DFT results

At the MACE-MPA-0 (machine-learned potential) level, Ir2NbO8Ru in Cmmm shows a Hill shear modulus of 63.84 GPa, a Young's modulus E in the Hill approximation of 175.8 GPa, a Poisson's ratio νH in the Hill approximation of 0.377, a longitudinal sound speed in the polycrystalline material of 6.135 km/s, a polycrystalline shear wave velocity of 2.729 km/s and a θD from the mean sound velocity of 407.3 K. According to PET-OMat-S (machine-learned potential), C3Hf2NZr2 in R-3m has a Hill shear modulus of 164.6 GPa, a Young's modulus E in the Hill approximation of 398.9 GPa, an elastic stiffness coefficient c11 of 447.9 GPa, an elastic stiffness coefficient c12 of 118.4 GPa, an elastic stiffness coefficient c13 of 127.2 GPa and an elastic stiffness coefficient c33 of 432.8 GPa. At the MACE-MPA-0 (machine-learned potential) level, Mn3SeTe2 in P-3m1 shows a Hill shear modulus of 26.55 GPa, a Young's modulus E in the Hill approximation of 66.96 GPa, an elastic stiffness coefficient c11 of 80.81 GPa, an elastic stiffness coefficient c12 of 28.31 GPa, an elastic stiffness coefficient c13 of 31.75 GPa and an elastic stiffness coefficient c33 of 75.04 GPa. According to DFT (LDA), cubic O3PbZr has a Hill shear modulus of 86.09 GPa, a Young's modulus E in the Hill approximation of 223.0 GPa, an elastic stiffness coefficient c11 of 352.4 GPa, an elastic stiffness coefficient c12 of 96.23 GPa and an elastic stiffness coefficient c44 of 65.64 GPa. Experiment gives O3PbZr (Pm-3m) a C11 of 212 GPa (cubic perovskite, single crystal, paraelectric phase, 151 K above Tc, slightly clamped, Brillouin light scattering) and a C44 of 71.3 GPa (cubic perovskite, single crystal, paraelectric phase, about 151 K above the antiferroelectric transition, Brillouin light scattering). According to MACE-MPA-0 (machine-learned potential), bct In (remark: doubtful) has a Hill shear modulus of 3.27 GPa, a Young's modulus E in the Hill approximation of 9.46 GPa, an elastic stiffness coefficient c11 of 31.06 GPa, an elastic stiffness coefficient c12 of 28.14 GPa, an elastic stiffness coefficient c44 of 5.57 GPa and a Poisson's ratio νH in the Hill approximation of 0.446. When In (I4/mmm) is measured, the shear modulus is 3.7 GPa, the Young's modulus is 10.7 GPa (tetragonal), the C11 is 45.35 GPa (tetragonal, single crystal, 300 K, adiabatic), the C12 is 39.5 GPa (single crystal, 293 K), the C44 is 6.53 GPa (bct, single crystal, 300 K) and the Poisson's ratio is 0.45 (298 K). According to PET-OMat-S (machine-learned potential), CGe3 in R3m has a Hill shear modulus of 46.19 GPa, a Young's modulus E in the Hill approximation of 116.6 GPa, an elastic stiffness coefficient c11 of 131.3 GPa, an elastic stiffness coefficient c12 of 44.11 GPa, an elastic stiffness coefficient c13 of 53.40 GPa and an elastic stiffness coefficient c33 of 181.4 GPa. At the optB88-vdW level, zinc-blende GaSb in F-43m shows a Hill shear modulus of 27.75 GPa, a Young's modulus E in the Hill approximation of 69.16 GPa, an elastic stiffness coefficient c11 of 71.74 GPa, an elastic stiffness coefficient c12 of 32.22 GPa, an elastic stiffness coefficient c44 of 34.85 GPa and a Poisson's ratio νH in the Hill approximation of 0.246. In the lab, it shows a shear modulus of 34.2 GPa (isotropic average of measured elastic constants), a Young's modulus of 76 GPa (cubic, 298 K), a C11 of 88.87 GPa (single crystal, 293 K, ultrasonic), a C12 of 40.3 GPa (at 298 K, from ultrasonic wave velocities), a C44 of 43.2 GPa (ZnS type, single crystal, adiabatic) and a Poisson's ratio of 0.31 (zincblende). At the MACE-MPA-0 (machine-learned potential) level, Pd3Cu3Sn2 in Pmm2 shows a Hill shear modulus of 34.25 GPa and a Young's modulus E in the Hill approximation of 93.67 GPa. At the SevenNet-0 (machine-learned potential) level, Si4TaZr in C2/m shows a Hill shear modulus of 47.89 GPa, a Young's modulus E in the Hill approximation of 129.7 GPa, a Poisson's ratio νH in the Hill approximation of 0.354, a longitudinal sound speed in the polycrystalline material of 5.623 km/s, a polycrystalline shear wave velocity of 2.672 km/s and a θD from the mean sound velocity of 356.2 K. According to rigid-ion Morse (force field), Sc2ZnO4 in Fd-3m has a Hill shear modulus of 75.79 GPa, a Young's modulus E in the Hill approximation of 197.6 GPa, an elastic stiffness coefficient c11 of 251.8 GPa, an elastic stiffness coefficient c12 of 125.4 GPa, an elastic stiffness coefficient c44 of 85.57 GPa and a Poisson's ratio νH in the Hill approximation of 0.303. At the DFT (LDA) level, sphalerite TeZn shows a Hill shear modulus of 26.35 GPa, a Young's modulus E in the Hill approximation of 68.21 GPa, an elastic stiffness coefficient c11 of 78.19 GPa, an elastic stiffness coefficient c12 of 43.86 GPa and an elastic stiffness coefficient c44 of 35.12 GPa. Measurements on TeZn (F-43m) find a shear modulus of 23.5 GPa, a Young's modulus of 60 GPa (polycrystal, 298 K), a C11 of 71.34 GPa (cubic, single crystal, 298 K, constant E), a C12 of 40.9 GPa (cubic) and a C44 of 31.1 GPa (cubic, single crystal, 298 K). According to SevenNet-l3i5 (machine-learned potential), AgAl3Li2O6 in C2/m has a Hill shear modulus of 34.52 GPa, a Young's modulus E in the Hill approximation of 95.37 GPa, a Poisson's ratio νH in the Hill approximation of 0.381, a longitudinal sound speed in the polycrystalline material of 6.433 km/s, a polycrystalline shear wave velocity of 2.817 km/s and a θD from the mean sound velocity of 447.1 K. At the DFT (LDA) level, GaIn2Sb3 in I-4m2 shows a Hill shear modulus of 24.83 GPa, a Young's modulus E in the Hill approximation of 63.71 GPa, an elastic stiffness coefficient c11 of 85.36 GPa, an elastic stiffness coefficient c12 of 23.43 GPa, an elastic stiffness coefficient c13 of 37.52 GPa and an elastic stiffness coefficient c33 of 72.39 GPa. According to PET-OMat-S (machine-learned potential), C2ErNb in R-3m has a Hill shear modulus of 145.1 GPa, a Young's modulus E in the Hill approximation of 351.4 GPa, an elastic stiffness coefficient c11 of 388.8 GPa, an elastic stiffness coefficient c12 of 100.0 GPa, an elastic stiffness coefficient c13 of 119.7 GPa and an elastic stiffness coefficient c33 of 364.4 GPa. At the DFT (LDA) level, GaBP2 in P-4m2 shows a Hill shear modulus of 83.84 GPa, a Young's modulus E in the Hill approximation of 205.3 GPa, an elastic stiffness coefficient c11 of 240.5 GPa, an elastic stiffness coefficient c12 of 40.24 GPa, an elastic stiffness coefficient c13 of 79.80 GPa and an elastic stiffness coefficient c33 of 240.2 GPa. At the PET-OMAD-S+D3(BJ) (machine-learned potential) level, Al2GaIn3Sb6 in Cm shows a Hill shear modulus of 23.56 GPa, a Young's modulus E in the Hill approximation of 61.00 GPa, a Poisson's ratio νH in the Hill approximation of 0.295, a Vickers hardness (empirical model) of 3.557 GPa, a longitudinal sound speed in the polycrystalline material of 3.861 km/s and a polycrystalline shear wave velocity of 2.083 km/s.